Simulation summary

DFT (PBE) gives Al₂LuScO₆ (No. 164) a volume per atom of 11.1 Å³/atom.

HSE06@PBE predicts that rutile SnO₂ has a calculated lowest direct bandgap of 2.822 eV. In the lab, SnO2 (P42/mnm) shows a band gap of 3.5 eV (approximate).

r2SCAN meta-GGA predicts that PdNi₇ (No. 225) has a volume per atom of 11.2 Å³/atom.

MACE-MPA-0+D3(BJ) (machine-learned potential) gives Al₄AsN₃ (No. 215) a G_VRH of 49.72 GPa, an E_VRH of 135.3 GPa, an elastic modulus C11 of 213.9 GPa, an elastic modulus C12 of 135.5 GPa, an elastic modulus C44 of 58.31 GPa and a Voigt-Reuss-Hill Poisson ratio ν_VRH of 0.360.

DFT (PBEsol) predicts that SnSi4C5 (I-4) has a lattice parameter a of 7.089 Å, a c of 4.499 Å, a mass per unit volume of 4.276 g cm⁻³ and a mean nearest-neighbor separation of 1.916 Å.

r2SCAN meta-GGA predicts that In3AlN4 (Cm) (-0.75% biaxial strain in the (001) plane) has a volume per atom of 14.1 Å³/atom.

DFT (PBEsol) predicts that Mo₂Nb₂S₃Se₅ (No. 156) (remark: doubtful: it includes the strain energy of another functional's geometry) has a formation energy from the elements of -0.85 eV/atom.

DFT (PBE) gives BiNaRb₂Cl₆ (No. 123) (+1% biaxial strain parallel to (001)) a strain energy per atom of 1.013 meV atom⁻¹ and a half-trace of the in-plane stress tensor (compression negative) of 0.532 GPa.

DFT (PBEsol) predicts that PtPdTe₂ (No. 47) (-1.5% strain applied along the [001] axis) has an average Poisson strain of 0.931 %.

DFT (PBE) gives OsFeSb3As (Pm) (-3% uniaxial strain along [010]) (remark: doubtful) a N(E) within ~0.2 eV of EF of 0.195 states/eV per atom.

DFT (PBEsol) gives VTiO₄ (No. 119) a volume per atom of 10.9 Å³/atom.

rVV10 gives Al₂Cu (No. 139) a volume per atom of 14.7 Å³/atom. Experimentally, Al2Cu (I4/mcm) has a volume of 14.96 Å³/atom (diffraction).

MACE-MPA-0 (machine-learned potential) gives fergusonite LaNbO4 (C2/c) (-0.5% biaxial strain in the (010) plane) a strain energy per atom of 0.501 meV atom⁻¹ and a half-trace of the in-plane stress tensor (compression negative) of -1.121 GPa.

DFT (PBE) gives A-type Y2O3 (P-3m1) (+1% biaxial strain in the (0001) plane) a direction-averaged hole mass mh (harmonic mean) of 0.929 m_0, a strain energy per atom of 2.323 meV atom⁻¹ and a half-trace of the in-plane stress tensor (compression negative) of 2.675 GPa.

DFT (PBE) predicts that SrSi₂ (No. 212) has a longitudinal wave velocity of the polycrystalline aggregate of 5.476 km s⁻¹, a polycrystalline transverse sound velocity of 3.039 km s⁻¹ and a θD from elastic constants of 352.4 K. When SrSi2 (P4332) is measured, the Debye temperature is 380 K (polycrystal, from elastic constants, quoted from Hashimoto et al.).

vdW-DF-cx predicts that MoTaS₃Se (No. 156) has a N(E) within ~0.2 eV of EF of 0.414 states/eV per atom.

MACE-MPA-0 (machine-learned potential) predicts that SnAuAg (No. 139) has an elastic modulus C44 of 18.45 GPa, a Voigt-Reuss-Hill Poisson ratio ν_VRH of 0.392, a longitudinal wave velocity of the polycrystalline aggregate of 2.795 km s⁻¹, a polycrystalline transverse sound velocity of 1.179 km s⁻¹ and a θD from elastic constants of 143.4 K.

r2SCAN meta-GGA gives NiMnNa₂F₇ (No. 74) a highest spin magnetic moment among all atomic sites of 3.750 μ_B.

DFT (PBE) gives Ag2CoSb (Fm-3m) (on the lattice of Ag2CoAl) (remark: doubtful) a net spin moment of 0.25 Bohr magnetons per atom.

PET-OMat-S (machine-learned potential) gives VHfO₄ (No. 7) (remark: without LO-TO splitting) a highest-frequency Γ mode without LO–TO splitting of 726 1/cm.

RPBE gives Pd₃Co₅Si₂Ge₂ (No. 25) (external pressure of 4.5 GPa) a calculated E_gap of 0.00 eV.

DFT (PBEsol) gives Zn₅S₄Se (No. 160) (-1% strain applied along the [0001] axis) a volume per atom of 19.8 Å³/atom.

PET-OMAD-S (machine-learned potential) gives Al₂AsSb (No. 160) a volume per atom of 25.9 Å³/atom.

HSE06@PBE predicts that MoWO₆ (No. 4) has a calculated E_gap of 3.05 eV.

MACE-MPA-0 (machine-learned potential) predicts that Ni3Ag3Sn2 (Pm) has a compression modulus of 78 GPa.

DFT-LDA gives NbTaO₅ (No. 6) (external pressure of 12 GPa) a volume per atom of 11.5 Å³/atom.

DFT (PBE) predicts that AlGa₂N₃ (No. 156) has a CBM effective mass of 0.19 m_0.

revPBE predicts that Al4P3As (Cm) (-3.6% uniaxial strain along [010], other dimensions held) (remark: doubtful) has a CBM effective mass of 0.32 m_0.

r2SCAN+rVV10 predicts that TiPS3 (C2/m) has a N(E) within ~0.2 eV of EF of 0.561 states/eV per atom.

PBE+D3(BJ) predicts that InGaAlAs3 (P3m1) (+0.75% uniaxial strain along [11-20]) has a strain energy per atom of 0.177 meV atom⁻¹ and a tension-positive uniaxial stress of 0.675 GPa.

LDA+SOC gives In₂SbP (No. 99) a mean Fermi velocity ⟨vF⟩ of 4.907 10⁵ m/s.

DFT (PBE) gives Fe3AlH (Pm-3m) (spins alternating (111) planes) a N(E) within ~0.4 eV of EF of 0.955 states/eV per atom and a highest spin magnetic moment among all atomic sites of 1.571 μ_B.